Task: estimate the DFT-PBE result for AgIn (P-3m1) (remark: doubtful: the k-mesh, or the interpolation on it, may be too coarse).
Answer: average DOS within approximately ±0.2 eV of the Fermi level 0.411 states/eV per atom and Fermi-surface average of v_F 8.654 10⁵ m/s

Q: What does RPBE give for VTa2NbS8 (Pmmm) (-3% biaxial strain in the (001) plane)?
A: The theoretical E_gap is 0.00 eV.

Q: What does MS2 give for ordered SnS0.5Se1.5 (P-3m1) (at p = 0.5 GPa)?
A: The theoretical direct band gap is 1.281 eV.

Task: estimate the DFT-PBEsol result for Mg6AuAg (P4/mmm) (P4/mmm atomic arrangement with 67% mixed pairs).
Answer: average DOS within approximately ±0.4 eV of the Fermi level 0.335 states/eV per atom and ΔE relative to the P4/mmm ordered structure (33% unlike pairs) 1.514 meV per atom

Q: What does SevenNet-0 (machine-learned potential) give for Fe3Co2Pd (P-3m1)?
A: The ΔH_f is -0.03 eV/atom.

In experiments on CrN (Fm-3m), the volume is 8.92 Å³/atom (diffraction).
Q: What does DFT-PBE give for rock-salt CrN (Fm-3m) (remark: not the ground state)?
A: The cell volume per atom is 8.9 Å³ per atom.

Task: estimate the r2SCAN+rVV10 result for a two-dimensional structure of PdNb2Te6 (+1.5% in-plane biaxial strain).
Answer: average DOS within approximately ±0.2 eV of the Fermi level 0.276 states/eV per atom

In experiments on unstrained ZnS (sphalerite, F-43m), the band gap is 3.67 eV.
Q: What does GW (G₀W₀@PBE) give for zincblende ZnS (uniaxially strained by +1.6% along [001], zero transverse strain)?
A: The theoretical E_gap is 3.03 eV.

Q: What does DFT-PBEsol give for SrZrO3 (R3m) (remark: without LO-TO splitting)?
A: The highest Γ-point phonon frequency is 574 cm^-1.

Task: estimate the DFT-PBEsol result for ordered In0.5Ga0.5Sb (P3m1).
Answer: softest optical mode frequency at q = 0 (negative if unstable) 31.24 cm^-1

Task: estimate the DFT-PBE result for Ti3TaNb2C6 (P2/m) (strained +4.5% in shear between [100] and [001]).
Answer: average DOS within approximately ±0.4 eV of the Fermi level 0.307 states/eV per atom

Q: What does DFT-PBE give for LaYO3 (P3m1)?
A: The theoretical E_gap is 4.12 eV.

Q: What does DFT-PBE give for YSc2InN4 (P2/m) (+0.5% uniaxial strain along [001])?
A: The directional harmonic mean hole mass ⟨1/m_h*⟩⁻¹ is 0.408 m0, the ΔE vs. the undeformed cell is 0.265 meV per atom and the axial stress under uniaxial loading (tensile positive) is 1.450 GPa.

Task: estimate the MACE-MPA-0 (machine-learned potential) result for CoAg (Pmmn).
Answer: cell volume per atom 14.7 Å³ per atom

Task: estimate the DFT-PBE result for Mg2CdZnSe4 (Pm) (uniaxially strained by -1% along [100]).
Answer: ΔE vs. the undeformed cell 0.519 meV per atom and axial stress under uniaxial loading (tensile positive) -0.617 GPa

Q: What does DFT (LDA) give for Ge2Si (Fm-3m) (in the unit cell of Ni2Si)?
A: The theoretical E_gap is 0.00 eV.

Task: estimate the PBE0 result for GeSi2 (C2/m) (uniaxially strained by +3.6% along [100]).
Answer: theoretical E_gap 1.46 eV

Task: estimate the DFT-PBE result for VReIrPt (Pmm2).
Answer: ΔH_f -0.41 eV/atom

Q: What does PET-OMAD-S (machine-learned potential) give for Be5Sc (P6/mmm)?
A: The incompressibility is 102 GPa.

Task: estimate the DFT-PBEsol result for zincblende GeC (F-43m) (biaxial ε_∥ = -1%, (001) plane).
Answer: softest optical mode frequency at q = 0 (negative if unstable) 669.3 cm^-1, mean electronic dielectric constant ε_∞ 7.872, n_avg (long-wavelength limit, mean over directions) 2.806 and n_e − n_o 0.027

Task: estimate the B3LYP result for GeTiO4 (F-43m) (-4.5% biaxial strain in the (001) plane).
Answer: theoretical E_gap 6.17 eV

Task: estimate the DFT-PBEsol result for a two-dimensional structure of MnFeTe2 (uniaxial strain of +2% in the sheet plane, transverse to the shortest primitive vector).
Answer: magnetic moment 0.95 Bohr magnetons per atom

Task: estimate the WC result for BaPb (Cmcm).
Answer: average DOS within approximately ±0.2 eV of the Fermi level 0.424 states/eV per atom

Task: estimate the LDA (VWN) result for ZnSe (P6_3/mmc) (remark: doubtful).
Answer: average DOS within approximately ±0.2 eV of the Fermi level 0.115 states/eV per atom

Task: estimate the DFT (r2SCAN) result for ordered Hf0.75Zr0.25O2 (Pm-3m).
Answer: unit cell dimension a 5.048 angstrom, volumetric mass density 9.742 g/cc and mean nearest-neighbor separation 2.183 angstrom

Q: What does MACE-MPA-0 (machine-learned potential) give for a sheet of CuGaBr4 (+2% biaxial strain in its plane)?
A: The ΔE vs. the undeformed cell is 3.454 meV per atom and the mean in-plane stress (σ_xx + σ_yy)/2 (negative in compression) is 0.601 N/m.

Task: estimate the DFT (r2SCAN) result for Si3C (P-4m2).
Answer: Θ_D (elastic) 798.9 K

In the lab, NaOH (P21/m) shows a volume of 10.98 Å³/atom (diffraction).
Q: What does DFT-PBE give for alpha-NaOH (Cmcm)?
A: The cell volume per atom is 11.3 Å³ per atom.

Task: estimate the PET-OMat-S (machine-learned potential) result for Sc5In2N7 (I4/mmm).
Answer: cell volume per atom 12.0 Å³ per atom

Q: What does PBE+D3 give for SnGeSi4N8 (Pm)?
A: The directional harmonic mean hole mass ⟨1/m_h*⟩⁻¹ is 1.387 m0.

Task: estimate the DFT-PBEsol result for Cu2CdSnO4 (P-3m1) (uniaxially strained by -3% along [1-100]).
Answer: spin polarization near the Fermi level -33.76 %, maximum site-projected spin moment 0.174 Bohr magnetons, ΔE vs. the undeformed cell 3.827 meV per atom and axial stress under uniaxial loading (tensile positive) -2.614 GPa

Q: What does DFT-PBE give for NbSiC2 (P3m1) (-1.2% biaxial strain in the (11-20) plane)?
A: The cell volume per atom is 12.2 Å³ per atom.